Simulation summary

PBE+D3(BJ) predicts that ordered Cs<sub>0.5</sub>Rb<sub>0.5</sub>I (P4/mmm) has an elastic constant C33 of 26.74 GPa, an elastic constant C44 of 6.52 GPa, a Poisson's ratio (Hill average) of 0.243, a longitudinal speed of sound in a polycrystal of 2.323 km/s, a transverse speed of sound in a polycrystal of 1.353 km/s and an elastic Debye temperature of 125.1 K.

GW (G₀W₀@PBE) predicts that antifluorite potassium selenide (+3% (001) biaxial strain) has a calculated smallest direct gap of 3.782 eV.

DFT-PBEsol predicts that Nb2 O9 Pb3 Zr1 (P4mm) has a density of 8.465 g/cm³, a mean distance to the nearest neighbour of 2.144 Å, a lattice constant a of 4.079 Å and a lattice constant c of 12.29 Å.

rev-vdW-DF2 gives alpha-GeSe (Pnma) (-3% uniaxial strain along [001]) a longest distance from Ge to its first shell of neighbours of 2.630 Å and a mean transverse strain of 1.008 %.

Tersoff (force field) gives Ge1 Si5 (Cm) (+2.4% (001) biaxial strain) a volume of 23.0 Å³ per atom.

PW91 predicts that Ba2PbSnO6 (P4/mmm) has an elastic constant C44 of 63.24 GPa, a Poisson's ratio (Hill average) of 0.232, a longitudinal speed of sound in a polycrystal of 5.372 km/s, a transverse speed of sound in a polycrystal of 3.174 km/s and an elastic Debye temperature of 416.6 K.

DFT-r2SCAN gives Cu1 In4 (I4/mmm) a density of states within about 0.2 eV of the Fermi level of 0.368 states/eV per atom.

DFT-r2SCAN gives CsO (cesium peroxide) (Immm) a mean electron effective mass of 0.58 electron masses.

PET-OMAD-S (machine-learned potential) gives As1 In3 P1 Sb1 (Imm2) (+1.5% (001) biaxial strain) a volume of 29.6 Å³ per atom.

DFT-PBE predicts that Zn<sub>2</sub>As<sub>2</sub>O<sub>7</sub> (zinc pyroarsenate) (C2/m) (-2.4% (010) biaxial strain) has a calculated smallest direct gap of 2.182 eV.

DFT-PBEsol predicts that ordered Cd<sub>0.5</sub>Zn<sub>0.5</sub>Se (R3m) has a lowest optical phonon at the zone centre (negative if imaginary) of 41.12 cm⁻¹.

DFT-PBE gives Ga4Al4N5P3 (Pm) (-2.25% uniaxial strain along [001]) a longest distance from Ga to its first shell of neighbours of 2.289 Å and a mean transverse strain of 0.677 %.

PET-OMat-S (machine-learned potential) predicts that Bi1 Cu1 O1 Se1 (P4/nmm) has a lowest optical phonon at the zone centre (negative if imaginary) of 45.40 cm⁻¹.

DFT-PBEsol predicts that B1 Nb1 Ru1 (P-62m) has a calculated band gap of 0.00 eV. Measurements on B1 Nb1 Ru1 (Pmma) find a band gap of 0 eV (a metal, no gap).

rev-vdW-DF2 predicts that As2 Ge2 Te5 (P-3m1) has a volume of 27.6 Å³ per atom.

PET-OMat-S (machine-learned potential) gives SrSi6N8 (Imm2) a volume of 12.0 Å³ per atom. In experiments on SrSi6N8 (Imm2), the volume is 11.64 Å³/atom (diffraction).